Computed values

When the hafnium tantalum titanium oxide Hf2TaTiO8 in C222 is calculated with r²SCAN, the lattice constant a is 5.594 Å, the lattice constant b is 10.19 Å, the lattice constant c is 5.589 Å, the density is 7.440 g/cm³, the mean distance to the nearest neighbour is 2.005 Å and the mean distance from Hf to its 6 nearest neighbours is 2.065 Å.
We ran PET-OMat-S (machine-learned potential) on germanium incorporated on the gallium sublattice (Ge_Ga) (site 2 of 2) in Ti4AuGa3 intermetallic in P4/mmm (1 in 12) and found that its substitution energy is -0.05 eV.
When the vanadium oxide V2O3 in R-3 is calculated with PET-OMat-S (machine-learned potential) (remark: doubtful: it relaxed to a cell whose proportions differ from the given one's by over 8%), the volume is 11.4 Å³/atom. In the lab, V2O3 (R-3c) shows a volume of 9.91 Å³/atom (diffraction).
We ran GGA-PBEsol on Heusler Co2SnTi(110) (6.4 Å film) and found that its work function is 4.41 eV.
When the (101) surface plane of rhodium zinc silicide Rh5Zn4Si in P4/mmm (5.8 Å film) is calculated with HSE (remark: doubtful: it includes the strain energy of another functional's geometry), the surface energy is 2.12 J/m2.
We ran HSE on Pd8CdAu7Bi2 intermetallic in Cm (remark: doubtful: it includes the strain energy of another functional's geometry) and found that its formation energy is -0.24 eV/atom.
When a neutral calcium interstitial (Ca_i) in Ca3Au2Ga7 intermetallic in C2/m (36-atom cell) is calculated with HSE12s, the density of states within about 0.4 eV of the Fermi level is 0.278 states/eV per atom.
We ran rev-vdW-DF2 on the (001) surface plane of Cr2Al3 intermetallic in P4132 (11.3 Å film) (remark: doubtful: the cells may be in different spin or electronic states, so their differences needn't come from the stated change) and found that its spin polarisation near the Fermi level is -1.22 %.
We ran PET-MAD-S 1.6 (machine-learned potential) on Fr2Na3I5 in C2/m and found that its shear modulus (Hill average) is 5.92 GPa, its Young's modulus (Hill average) is 15.47 GPa, its Poisson's ratio (Hill average) is 0.306, its longitudinal speed of sound in a polycrystal is 2.228 km/s, its transverse speed of sound in a polycrystal is 1.177 km/s and its elastic Debye temperature is 110.4 K.
When Ag substituting for In in ZnIn2 in Fm-3m (1 in 16) is calculated with HSE (remark: doubtful: it includes the strain energy of another functional's geometry), the substitution energy is 0.17 eV.
When Ti substituting for Mg (3-fold site) in Mg3BN3 in P63/mmc (1 in 24) is calculated with B1WC (remark: doubtful: the moment doesn't fit the electron count, so bands are partly filled on this k-mesh), the computed widest gap near the Fermi level is 1.253 eV, the computed gap between filled and empty levels is 0.000 eV, the net spin moment of the cell is 1 μB and the largest spin moment on one atom is 0.782 μB.
When elpasolite CrF6K2Na is calculated with r2SCAN+rVV10, the largest spin moment on one atom is 2.533 μB.
We ran r²SCAN on a thin film exposing the (110) face of LaYAgCu intermetallic (about 8 Å thick, with Cd for the outermost Ag) and found that its work function is 3.29 eV.
When Si substituting for Al (10-fold site) in NiAl5 in I4/mcm (1 in 40) is calculated with GGA-PBEsol, the substitution energy is 0.27 eV.
We ran GGA-PBEsol on Al5As2P3 in C2 (remark: without LO-TO splitting) and found that its highest zone-center phonon is 427 cm-1.
When Ta12MoW5 in P-1 (close pair) is calculated with PET-OMat-S (machine-learned potential), the interaction energy of the pair (negative for attraction) is 0.009 eV.
We ran WC on the (100) surface of Rb3AuI2 in I4/mmm (10.2 Å film) and found that its computed band gap is 2.97 eV.
When the (10-10) surface plane of Li4SrBi2 intermetallic in R-3m (6.9 Å film) is calculated with GGA-PBEsol, the ionization potential is 3.18 eV.
When a neutral manganese antisite on the zirconium site (Mn_Zr) (13-fold site) in Zr3Mn2Au intermetallic in P4/mmm (24-atom cell) is calculated with MS0, the density of states within about 0.4 eV of the Fermi level is 0.903 states/eV per atom, the spin polarisation near the Fermi level is -28.00 %, the net spin moment of the cell is 21.06 μB and the largest spin moment on one atom is 3.902 μB.
When the (001) surface plane of potassium gold sulfide KAuS3 in C2/c (10.3 Å film) is calculated with GGA-PBEsol, the electron affinity is 3.25 eV.
When a neutral B interstitial in LaFeSi2 in P21/m (32-atom cell) is calculated with GGA-PBEsol, the density of states within about 0.4 eV of the Fermi level is 0.541 states/eV per atom.
When the (100) surface of YNiGe2 in Cmcm (10.1 Å film) is calculated with HSE, the computed band gap is 0.00 eV.
When the (010) surface plane of indium gallium aluminum selenide In2GaAlSe6 in C2/c (8.2 Å film) is calculated with GGA-PBEsol, the computed band gap is 0.56 eV.
We ran PET-MAD-S 1.6 (machine-learned potential) on a neutral zirconium-site vacancy (V_Zr) in Mg2Hf2Zr intermetallic in I4/mmm (25-atom cell, from the pure elements) and found that its formation energy is 2.42 eV.